Calculations on monoclinic GeSi2N4 (Pm) ((001) biaxial strain, ε = +2%) with PET-OMat-S (machine-learned potential) yield a volume of 11.6 Å³/atom.
With GGA-PBEsol, we obtain for trigonal SnK2F6 (P-3) a volume of 15.6 Å³/atom.
Calculations on trigonal MgGeN2 (P3m1) with DFT-LDA yield a volume of 11.7 Å³/atom.
Calculations on antifluorite Mg2Ge with GGA-PBEsol yield a volume of 21.5 Å³/atom.
With PET-OMAD-S (machine-learned potential), we obtain for tetragonal ZnMgO2 (P-4m2) (under an applied pressure of 15 GPa) a volume of 10.0 Å³/atom.
Calculations on Ti2La2O7 pyrochlore ((001) biaxial strain, ε = +1%) with GGA-PBE yield a volume of 13.2 Å³/atom. Measurements on unstrained Ti2La2O7 (P21) find a volume of 12.65 Å³/atom (diffraction).
Calculations on α-cristobalite-like CO2 (under an applied pressure of 4 GPa) with GGA-PBEsol yield a volume of 7.3 Å³/atom. In experiments on CO2 (Pa-3) at ambient pressure, the volume is 14.82 Å³/atom (150 K, diffraction).
With GGA-PBE, we obtain for hexagonal CuRb5Se3 (P-62m) ((11-20) biaxial strain, ε = +3%) a volume of 42.8 Å³/atom.
With GGA-PBEsol, we obtain for hexagonal AgYSi (P-62m) a volume of 19.3 Å³/atom.
Calculations on monoclinic InScO2Se (P2/m) (under an applied pressure of 10 GPa) with MACE-MPA-0 (machine-learned potential) yield a volume of 15.8 Å³/atom.
With PET-MAD-S 1.6 (machine-learned potential), we obtain for orthorhombic TiZrPb2O6 (Pmm2) ((010) biaxial strain, ε = -2.4%) a volume of 13.3 Å³/atom.
Calculations on trigonal GeSi3 (P3m1) ((10-10) biaxial strain, ε = -1%) with DFT-LDA yield a volume of 20.0 Å³/atom.